compound  space group  case  functional  remark  highest-frequency Γ mode without LO–TO splitting [cm-1]  observed
NaCaCdBi  F-43m, no. 216  -  PET-OMAD-S (machine-learned potential)  without LO-TO splitting  163  -
Co2AlSi  Fm-3m  -  LDA  without LO-TO splitting  379  -
2H-TaS2  P63/mmc  +3% biaxial strain in the (0001) plane  HSE06+D3(BJ)  without LO-TO splitting  415  unstrained TaS2 (2H, P63/mmc): highest zone-centre phonon = 400 cm⁻¹ (Raman spectroscopy)
VNi  P2_1/m, no. 11  -  CHGNet 0.3.0 (machine-learned potential)  without LO-TO splitting  263  -
CaB2SiS6  P1, no. 1  -  r2SCAN  without LO-TO splitting  717  -
hcp Hf  P6_3/mmc, no. 194  +1% biaxial (10-10) strain at constant perpendicular cell length  HSEsol  without LO-TO splitting  96  -
BF2  P2_1/c, no. 14  at a pressure of 4 GPa  r²SCAN+D3(BJ)  without LO-TO splitting  1446  -
CsInCl2  R-3m, no. 166  using the CsInBr2 cell parameters  PBEsol  without LO-TO splitting  120  -
FeB  P-6m2, no. 187  biaxially strained by +1.5% in the (11-20) plane  LDA  without LO-TO splitting  633  -
Sr6Cu2AuBi3  Immm, no. 71  using the Ca6Cu2AuBi3 cell parameters  PET-MAD-S 1.6 (machine-learned potential)  without LO-TO splitting  163  -
BeHg3S2Se2  Fmm2, no. 42  biaxially strained by -1% in the (001) plane  PBEsol  without LO-TO splitting  524  -
CdHgS2  P-4m2  at 4 GPa  PBEsol  without LO-TO splitting  303  -
CdCo2P2  I4/mmm, no. 139  biaxially strained by -0.75% in the (100) plane  r2SCAN  without LO-TO splitting  470  -
Cu7Si  Fm-3m, no. 225  under uniaxial strain of +0.5% in the [110] direction  PET-OMAD-S (machine-learned potential)  without LO-TO splitting  276  -
ordered Sc0.25Ga0.25Al0.5N  Pmm2, no. 25  -  PBEsol  without LO-TO splitting  696  -
BAl4As4Sb  I-4m2, no. 119  -  PET-OMAD-S+D3(BJ) (machine-learned potential)  without LO-TO splitting  561  -
Al4N3P  Pm, no. 6  -  PET-MAD-S 1.6+D3(BJ) (machine-learned potential)  without LO-TO splitting  742  -
skippenite (Bi2Se2Te)  -  +1.5% biaxial (0001) strain at constant perpendicular cell length  LDA  without LO-TO splitting  161  unstrained Bi2Se2Te (rhombohedral tetradymite-type, R-3m): highest zone-centre phonon = 159 cm⁻¹ (300 K, polarised micro-Raman)
ScCdNi4  F-43m, no. 216  -  PBEsol  without LO-TO splitting  354  -
ordered InAs0.75Sb0.25  Pmm2, no. 25  -  LDA  without LO-TO splitting  224  -
ordered ZnS0.25Se0.25Te0.5  Cm, no. 8  -  Stillinger-Weber (force field)  without LO-TO splitting  408  -
NbTi2Ru3  P4/mmm  on the lattice of ZrTi2Ru3  r2SCAN  without LO-TO splitting  312  -
BiTeF  P3m1, no. 156  +1.6% strain along [11-20], no Poisson relaxation  LDA  doubtful: it relaxed to a cell whose proportions differ from the given one's by over 8%; without LO-TO splitting  187  -
ordered NaVBr2.5Cl0.5  Amm2, no. 38  -  PBEsol  not the ground state; without LO-TO splitting  306  -